Calculated properties

* CdZnTe2 (Pna21), -1.2% uniaxial strain along [001]: bond-order (force field) energy relative to the unstrained cell 0.933 meV/atom, uniaxial stress, positive in tension -0.818 GPa
* B5AlN4P2 (R3), +0.5% biaxial strain in the (0001) plane: HSE06 hybrid DFT strain normal to the (0001) plane -0.271 %
* tetragonal Ca3Sn2O7 (I4/mmm, #139), cell parameters taken from Ca3V2O7: GW (G0W0 from r²SCAN) calculated band gap 6.70 eV
* beta-BBO (barium metaborate), +2% [0001] uniaxial strain: HSE06 hybrid DFT calculated smallest direct gap 6.592 eV
* RbIn2TlSe4 (P-6m2): rSCAN electron effective mass 0.31 m_e
* monoclinic Cu2AlBS4 (C2, #5): vdW-DF-cx median energy of the optical transitions 5.735 eV
* monoclinic K2TeBr4I2 (C2/m, #12), biaxial ε∥ = -2%, (010) plane: DFT (PBEsol) volume 35.4 Å³/atom
* rhombohedral LuBiO2 (R-3m, #166): SevenNet-l3i5 (machine-learned potential) elastic constant C44 12.27 GPa, Poisson's ratio (Hill average) 0.355
* trigonal V3Se2Te4 (P3m1, #156): PBEsol+DMFT largest lasting moment of a d shell in the paramagnet 0.769 μB, largest instantaneous moment of a d shell 1.989 μB, mass enhancement of the quasiparticles 1.746
* tetragonal Re4Fe2PtPd3 (P4mm, #99): r2SCAN meta-GGA density of states within about 0.2 eV of the Fermi level 0.840 states/eV per atom, spin polarisation near the Fermi level 5.68 %, largest spin moment on one atom 2.390 μB
* tetragonal Cs2RuCl5Br (I4mm, #107), +0.75% [100] uniaxial strain: AM05 magnetic moment 0.22 μB/atom
* CaAu4P2 (R-3m): PET-MAD-S 1.6 (machine-learned potential) shear modulus (Hill average) 19.47 GPa, Young's modulus (Hill average) 54.18 GPa, elastic constant C11 134.5 GPa, elastic constant C12 96.74 GPa, elastic constant C13 53.16 GPa, elastic constant C33 99.56 GPa
* triclinic CuMnO2 (P-1, #2): PBEsol+SOC largest spin moment on one atom 3.472 μB, largest orbital moment on one atom, in size 0.006 μB [experimental value: ordered moment 3.03 μB (triclinic low-temperature crednerite (C-1 setting), for Mn, 4 K, neutron powder diffraction)]
* Ca2RuZnO6 (I4/m): PBEsol+DMFT largest lasting moment of a d shell in the paramagnet 1.522 μB, largest instantaneous moment of a d shell 2.125 μB
* tetragonal W3MoCu2Al10 (P4/mmm, #123), +1% (001) biaxial strain, out-of-plane dimension fixed: DFT (PBEsol) energy relative to the unstrained cell 3.551 meV/atom, mean in-plane stress, positive in tension 3.958 GPa
* rhombohedral MgLa2ZrO6 (R-3, #148), biaxial ε∥ = +1.5%, (0001) plane: HSE06+BSE reflectance at 589 nm 13.43 %, refractive index at 589 nm 2.157
* rhombohedral InCoS2 (R-3m, #166), cell parameters taken from AuCoS2: DFT-LDA Poisson's ratio (Hill average) 0.390
* rhombohedral cadmium metastannate, uniaxial strain ∥ [1-100]: +2.4%, transverse dimensions constant: HSE06 hybrid DFT mean distance to the nearest neighbour 2.094 Å, shortest distance from Cd to its first shell of neighbours 2.233 Å, longest distance from Cd to its first shell of neighbours 2.535 Å
* rhombohedral Pt2NiAl3 (R3m, #160): PET-OMat-S (machine-learned potential) (remark: without LO-TO splitting) highest zone-center phonon 312 cm-1
* monoclinic Pt2Ge2TeSe (P21, #4), -2% [010] uniaxial strain: GW (G0W0 from HSE06) calculated band gap 0.97 eV
* rhombohedral Ti3VTe6 (R-3, #148): r2SCAN meta-GGA magnetic moment 0.50 μB/atom
* A15 Nb3Au, +0.75% [001] uniaxial strain: DFT (PBEsol) density of states within about 0.2 eV of the Fermi level 1.440 states/eV per atom, energy relative to the unstrained cell 0.792 meV/atom, uniaxial stress, positive in tension 2.285 GPa
* tetragonal Fe7Co5PtNi (P4mm, #99): EAM (force field) (remark: doubtful: it relaxed to a cell whose proportions differ from the given one's by over 8%) volume 11.5 Å³/atom
* stannite Ag2ZnSiSe4, biaxial ε∥ = -1.5%, (001) plane: HSE06 hybrid DFT calculated smallest direct gap 1.558 eV, energy relative to the unstrained cell 2.276 meV/atom, mean in-plane stress, positive in tension -0.980 GPa
* MgSc3Cu2 (P4/mmm): PET-OMat-S (machine-learned potential) volume 19.4 Å³/atom
* MnSi2 (P4/mmm): PET-OMat-S (machine-learned potential) elastic constant C44 77.70 GPa, Poisson's ratio (Hill average) 0.293, longitudinal speed of sound in a polycrystal 7.732 km/s, transverse speed of sound in a polycrystal 4.183 km/s, elastic Debye temperature 586.4 K
* orthorhombic Co2Pt2NiAl5 (Amm2, #38): SCAN+rVV10 density of states within about 0.2 eV of the Fermi level 0.380 states/eV per atom, spin polarisation near the Fermi level -9.61 %, largest spin moment on one atom 1.060 μB
* orthorhombic NbSn2 (Fddd, #70): DFT (PBEsol) formation energy -0.21 eV/atom
* orthorhombic ordered Ta0.125Nb0.875 (Immm, #71): PET-MAD-S 1.6 (machine-learned potential) bulk modulus 109 GPa
* In4Ge4Te3S (Pm): rev-vdW-DF2 volume 30.4 Å³/atom
* rhombohedral ScSiO (R-3m, #166): r2SCAN meta-GGA formation energy -2.26 eV/atom
* trigonal SnZnTe2 (P3m1, #156): r²SCAN+D3(BJ) (remark: without LO-TO splitting) highest zone-center phonon 214 cm-1